Calculated properties

Formula; Symmetry; System; Functional; Remark; Average volume per atom [Å^3/atom]; experimental value
Al2TaC2 (aluminum tantalum carbide); C2/m; Immm atomic arrangement; PBEsol; -; 12; -
Sc6AlGaN8 (scandium aluminum gallium nitride); C2; -; PBEsol; -; 11; -
Ba3Sr3Pb2SbGe3; C2; (010) plane strained biaxially by +1%; SevenNet-l3i5 (machine-learned potential); -; 36; -
Hg2Zn5S7 (mercury zinc sulfide); I-4m2; -; r²SCAN+D4+SOC; -; 21; -
CrIr3 intermetallic; P63/mmc; uniaxial strain ε = +2.25% along [0001]; PBEsol; -; 14; -
InSiTe3; P-31m; +1% biaxial strain in the (0001) plane; HSE06+D3; -; 32; -
Cs2NaSbO4; I-4; at a pressure of 1 GPa; PBEsol; -; 21; -
YBO2Se; Cmc21; +1.2% uniaxial strain along [010]; SG4; -; 19; -
TaNi7 intermetallic; P-6m2; -; PBEsol; -; 11; -
rock-salt ZnO; -; -; PBEsol; -; 10; ZnO (P63mc): volume = 11.90 Å³/atom (293 K, diffraction)
Ru9Pt intermetallic; P-6m2; at a pressure of 5 GPa; GFN1-xTB (tight binding); -; 14; -
AuAgBr5; C2/m; -; PBEsol; doubtful: the cells may differ in a second way, such as a distortion that only some of them made, so their differences needn't come from the stated change; 32; -